Within hybrid DFT (HSE06), caesium tin iodide (Pnma) (remark: it relaxed far from the starting structure) is found to have a calculated minimum direct band gap of 1.09 eV.
In the lab, Ag5IO6 (R-3c) shows a band gap of 1.4 eV (optical). pentasilver orthoperiodate (R-3c) was studied in hybrid DFT (HSE06), where its calculated minimum direct band gap equals 1.21 eV.
In experiments on HfO2 (P21/c), the smallest direct gap is 5.61 eV (monoclinic, powder, 300 K, diffuse reflectance). baddeleyite-type hafnium(IV) oxide was studied in HSEsol, where its calculated minimum direct band gap equals 5.72 eV.
K3B6O10Br (R3m) (using the r²SCAN-relaxed structure) was studied in evGW0, where its calculated minimum direct band gap equals 8.93 eV.